Computed values

GaAl2N3 in Immm / HSE06@PBE / calculated band gap: 3.99 eV [experiment: GaAl2N3 (alloy, P63mc): band gap 4.87 eV (film, optical transmittance and reflectance)]
Sr3VO4 in Pm-3m / vdW-DF-C09 / net magnetic moment μ: 0.00 Bohr magnetons per atom
Ti₂N₂O in Cmc2₁, orthorhombic, +1.5% (010) biaxial strain / GGA-PBEsol / maximum first-shell O–neighbour separation r_max: 1.821 angstrom / strain perpendicular to the (010) plane: -2.468 %
In₂GaPSb₂ in I4̄m2, tetragonal / GGA-PBEsol / Hill shear modulus: 26.58 GPa / Hill-averaged Young's modulus: 68.15 GPa / c11: 92.17 GPa / c12: 24.25 GPa / c13: 39.78 GPa / c33: 77.08 GPa
BaCo4Cu5Ge4 in I4/mcm / GGA-PBE / net magnetic moment μ: 0.42 Bohr magnetons per atom
PtFeCoNi in Pmm2, orthorhombic / GGA-PBE / net magnetic moment μ: 1.36 Bohr magnetons per atom [experiment: Fe0.25Co0.25Ni0.25Pt0.25 (alloy, Fm-3m): saturation moment per atom 1.456 μB (50 K, isothermal magnetization curve)]
GaScBN₃ in P3m1, trigonal, in the unit cell of GaAlBN₃ / HSE / calculated band gap: 3.69 eV
Co₃ZnSi₅ in P3m1, trigonal / r²SCAN / DOS within ~0.2 eV of EF: 0.461 states/eV per atom
ScFe₆Ga₆ in Immm, orthorhombic / PET-OMat-S (machine-learned potential) / V/N: 13.9 Å³ per atom [experiment: volume 13.99 Å³/atom (diffraction)]
TaNb₂MoCo₈ in P4̄m2, tetragonal / MACE-MPA-0 (machine-learned potential) (remark: without LO-TO splitting) / top zone-centre optical mode: 319 1/cm
Y₃LuO₆ in R3, rhombohedral, +3.6% (0001) biaxial strain / HSE / calculated band gap: 5.31 eV
InBN₂ in R3m, rhombohedral, under 2.5 GPa pressure / AM05 / average electron effective mass: 0.18 m_e
SnGeO₄ in P3̄m1, trigonal, -2% (0001) biaxial strain / LDA / V/N: 11.7 Å³ per atom
Ba₂Mn₂Sb₃Bi in Immm, orthorhombic, -1.5% (001) biaxial strain / PET-OMat-S (machine-learned potential) / strain energy Es: 2.209 meV atom⁻¹ / average in-plane stress (tensile positive): -0.705 GPa
Ga₃AlN₃P in Cm, monoclinic, -3% uniaxial strain parallel to [001] / GGA-PBEsol / DOS within ~0.2 eV of EF: 0.012 states/eV per atom / strain energy Es: 7.519 meV atom⁻¹ / uniaxial stress (tension positive): -6.037 GPa
GaAl₅P₃As₃ in Cm, monoclinic / GGA-PBE / shortest Al nearest-neighbour distance: 2.384 angstrom / maximum first-shell Al–neighbour separation r_max: 2.477 angstrom
La2ScAlO6 in Pm / PET-OMat-S (machine-learned potential) / bulk modulus: 89 GPa
TiV₂ in Fd3̄m, cubic, in the unit cell of HfV₂ / LDA / DOS within ~0.2 eV of EF: 2.774 states/eV per atom / highest spin magnetic moment among all atomic sites: 0.002 μ_B / near-EF spin polarization: -19.10 %
VMoSi in P6̄2m, hexagonal, under 3 GPa pressure / GGA-PBEsol / V/N: 13.7 Å³ per atom
KAlF4 in I-4m2 / B3LYP / calculated band gap: 9.09 eV
CuHg₃S₄ in Pmm2, orthorhombic, -1% (010) biaxial strain / GGA-PBEsol / cell length a: 3.938 angstrom / cell length b: 8.159 angstrom / cell parameter along the c axis: 5.636 angstrom / density ρ: 7.278 g/cc / mean NN distance: 2.385 angstrom / shortest S nearest-neighbour distance: 2.255 angstrom
zinc-blende indium monoantimonide in F4̄3m, cubic, +2% uniaxial strain parallel to [001] / optB88-vdW / strain energy Es: 1.554 meV atom⁻¹ / uniaxial stress (tension positive): 0.693 GPa
molybdenum monocarbide in P6₃/mmc, hexagonal, in the unit cell of MoN / LDA / DOS within ~0.2 eV of EF: 0.343 states/eV per atom / Fermi-surface average of vF: 4.405 10⁵ m/s
MnReS₄ in P1̄, triclinic, -1.5% uniaxial strain parallel to [001] / PBE+D3(BJ) (remark: doubtful) / average electron effective mass: 4.15 m_e